DFT results

orthorhombic Al3GaMn (space group Imma, no. 74)
functional: r2SCAN
E_form: -0.08 eV per atom

RbBaPO4 (space group Pnma)
functional: r2SCAN
E_form: -2.88 eV per atom

hexagonal AuLa3S7Si (space group P63, no. 173)
functional: r2SCAN
E_form: -1.85 eV per atom

B2 HfRu (space group Pm-3m, no. 221)
functional: r2SCAN
E_form: -0.86 eV per atom
expt.: formation enthalpy -184 kJ/mol (by calorimetry)

rhombohedral Ba3BiO6Sr (space group R-3, no. 148)
functional: r2SCAN
E_form: -2.46 eV per atom

NbCl4 (space group C2/m)
functional: r2SCAN+rVV10
E_form: -1.62 eV per atom
expt.: formation enthalpy -694.5 kJ/mol, or -1.44 eV/atom (298 K)

Nb2PdS6 (space group C2/m)
functional: r2SCAN+rVV10
E_form: -0.97 eV per atom

Sr2CdTeO6 (space group P21/c)
functional: r2SCAN
E_form: -2.17 eV per atom